DFT results

Compound & Space group & Case & Functional & Remark & Net moment [μB/atom] & experiment \\
\hline
VAu4 & No. 12 & -2.4% biaxial strain in the (001) plane & v2-sregTM & - & 0.00 & unstrained VAu4 (I4/m): saturation moment per atom 0.2 μB (0 K, approximate value, ordered alloy) \\
Y5ScFe2O2 & No. 38 & - & r²SCAN & - & 0.21 & - \\
Mn2Pb3Se3Te2 & No. 166 & - & HSE06 & - & 1.00 & - \\
MnBeSe2 & No. 122 & on the lattice of MgBeSe2 & PBEsol & - & 1.25 & - \\
FePtPdCu & No. 119 & - & vdW-DF2 & - & 0.95 & - \\
EuC2 & No. 15 & - & PBEsol & - & 2.26 & EuC2 (I4/mmm): saturation moment per atom 2.333 μB (magnetization) \\
RbPrTe2 & No. 166 & - & mBEEF & - & 0.50 & - \\
Sc2MnCuIn4 & Amm2 & - & r²SCAN & - & 0.37 & - \\
MnPtNi2N & No. 123 & spins up-up-down & PBEsol & - & 0.27 & - \\
CrSnS2 & No. 166 & spins 120° spiral & HSE06 & - & 0.00 & - \\
Co4Pd3Ni3 & No. 156 & -1% uniaxial strain along [11-20] & r²SCAN & - & 1.09 & - \\
Sc3RhCo2 & No. 139 & I4/mmm order with 67% unlike pairs & rMS-RPBEl & - & 0.12 & - \\
SrOsF6 & No. 166 & on the lattice of BaOsF6 & SCAN+rVV10 & - & 0.25 & - \\
MnCr4Al & No. 216 & - & r²SCAN & - & 0.24 & - \\
Rb2CsRuF6 & No. 225 & - & r²SCAN & - & 0.10 & - \\
Sc5Co4Pb & No. 123 & - & PBEsol & - & 0.04 & - \\
MnCo & Pm-3m & - & r2SCAN+SOC & - & 2.03 & - \\
VNbO4 & No. 35 & spins parallel & PBEsol & - & 0.30 & - \\
FeAu2Ga & No. 225 & - & r²SCAN & not the ground state & 0.80 & - \\
RbSbV2O6 & No. 121 & at 9 GPa & PBEsol & - & 0.03 & - \\
PdFe8Pt3 & P2/m & - & HISS & doubtful: the cell isn't fully relaxed & 2.27 & - \\
Ni6IrPt & No. 123 & - & PBEsol & - & 0.43 & - \\
Cr3Fe5 & No. 65 & -2% biaxial strain in the (001) plane & PBEsol & doubtful & 0.37 & - \\
Mn4Co8SnPb3 & Pm-3m & -1.6% uniaxial strain along [001] & PBEsol & - & 1.27 & - \\